Formula & Symmetry & System & lab value & Method & Remark & Result \\
\hline
C54 titanium disilicide & - & - & volume 14.14 Å³/atom (diffraction) & PET-OMat-S (machine-learned potential) & - & volume 14.1 Å³/atom \\
LaYAl2O6 & Imm2 & - & - & GGA-PBEsol & - & electron effective mass 0.78 m_e \\
NbTi2VSi8 & No. 38 & - & - & PET-OMAD-S (machine-learned potential) & without LO-TO splitting & highest zone-center phonon 472 cm-1 \\
BiFeO3 & P4mm & - & BiFeO3 (R3c): ordered moment 3.8 μB (for Fe, approximate) & HSE & - & largest spin moment on one atom 4.086 μB \\
Co2NiAl & I4/mmm & - & - & SevenNet-0 (machine-learned potential) & - & formation energy -0.27 eV/atom \\
Zr3Si3N8 & No. 5 & - & - & MACE-MPA-0 (machine-learned potential) & - & bulk modulus 141 GPa \\
TiSn2S5Se & P3m1 & +1.5% uniaxial strain along [0001] & - & rev-vdW-DF2 & - & volume 22.5 Å³/atom \\
NiMnBa2O6 & No. 123 & - & - & GGA-PBEsol & - & density of states within about 0.2 eV of the Fermi level 0.943 states/eV per atom; spin polarisation near the Fermi level 2.22 %; largest spin moment on one atom 2.287 μB \\
TaBiCa2O6 & No. 123 & - & - & LDA & doubtful: it includes the strain energy of another functional's geometry & formation energy -2.46 eV/atom \\
Zr2LaNaO6 & No. 44 & applied [010]–[001] shear of +5.4% & - & GGA-PBE & - & energy relative to the unstrained cell 8.250 meV/atom; shear stress 3.540 GPa \\
VTiNb2S8 & No. 8 & - & - & GGA-PBEsol & - & volume 20.7 Å³/atom \\
SnNbSi4Ge6 & No. 21 & - & - & SevenNet-l3i5 (machine-learned potential) & - & formation energy 0.22 eV/atom \\